DFT results

r²SCAN gives MnPdSi (space group P-62m, #189) a volume of 14.2 A^3/atom.

r²SCAN+U gives melilite-type Ba2CoSi2O7 a volume of 15.3 A^3/atom. When it is measured, the volume is 14.85 Å³/atom (293 K, diffraction).

r²SCAN predicts that Hf3InN (space group Pm-3m, #221) has a volume of 17.6 A^3/atom.

r²SCAN gives AgPbI3 (space group C2/m, #12) a volume of 41.0 A^3/atom.

r²SCANh predicts that RbLaAlF7 (space group P21, #4) has a volume of 14.7 A^3/atom.

r²SCAN predicts that RhGe5P3 (space group P1, #1) has a volume of 18.6 A^3/atom.

r²SCAN gives Ba4B2ON4 (space group Cmce, #64) a volume of 19.2 A^3/atom. Measurements on it find a volume of 19.11 Å³/atom (diffraction).

r²SCAN predicts that cubic Laves phase GdPt2 has a volume of 18.9 A^3/atom. In experiments on GdPt2 (Fd-3m), the volume is 18.54 Å³/atom (diffraction).

r²SCAN+rVV10 predicts that Hg2As3Cl (space group C2/c, #15) has a volume of 24.7 A^3/atom.

r²SCAN predicts that BiCuF6 (space group R-3, #148) has a volume of 14.3 A^3/atom.

r²SCAN predicts that La5Rh3In2 (space group I213) has a volume of 26.6 A^3/atom.

HSE06 gives RbFe(O2)(S2O6) (space group P2/m) a volume of 15.2 A^3/atom.

r²SCAN gives MgIrF7 (space group Imma, #74) a volume of 14.9 A^3/atom.

r²SCAN gives K3U4O12 (space group P4mm, #99) a volume of 16.4 A^3/atom.

r²SCANh gives cesium nitrite (CsNO2) (space group Amm2, #38) a volume of 20.4 A^3/atom.

r²SCAN gives LuHfTaO6 (space group C2/c) a volume of 11.6 A^3/atom.

r²SCANh predicts that KTaTeO6 (space group P-4m2, #115) (nonmagnetic calculation) has a volume of 14.9 A^3/atom.

r²SCAN predicts that La2Re7 (space group R-3m) has a volume of 18.8 A^3/atom.

r²SCAN+rVV10 gives Pb2CdWO6 (space group Pmn21, #31) a volume of 14.3 A^3/atom.

PBE predicts that MgTiVB6 (space group P-6m2, #187) has a volume of 8.5 A^3/atom.

PBE gives WFe2Be (space group Fm-3m) a volume of 11.3 A^3/atom.

r²SCAN predicts that ThMnC2 (space group Amm2, #38) has a volume of 14.0 A^3/atom.

r²SCAN gives TmAsS (space group Pnma, #62) a volume of 19.9 A^3/atom.

r²SCAN predicts that ScHfCo2 (space group Fm-3m, #225) has a volume of 15.6 A^3/atom.

r²SCAN gives Rb3VO(CO3)(O2)2 (space group Cm, #8) a volume of 16.6 A^3/atom.

r²SCAN predicts that Pt2CdBi (space group P-6m2, #187) has a volume of 21.4 A^3/atom.

HSEsol predicts that chalcopyrite-type zinc tin phosphide has a volume of 22.2 A^3/atom.

r²SCAN+rVV10 predicts that LuY3S4I4 (space group Cmm2, #35) has a volume of 33.5 A^3/atom.

r²SCAN gives CsSbF6 (space group R-3) a volume of 18.1 A^3/atom. As measured, it has a volume of 18.62 Å³/atom (diffraction).

HSEsol gives Ti3Se2S2Cl4 (space group P2, #3) a volume of 23.2 A^3/atom.

r²SCAN+rVV10 predicts that mercury(I) oxide (Hg2O) (space group P3121, #152) has a volume of 18.7 A^3/atom.

r²SCAN predicts that Fe2Ni2PdPt3 (space group Pmmm, #47) has a volume of 13.5 A^3/atom.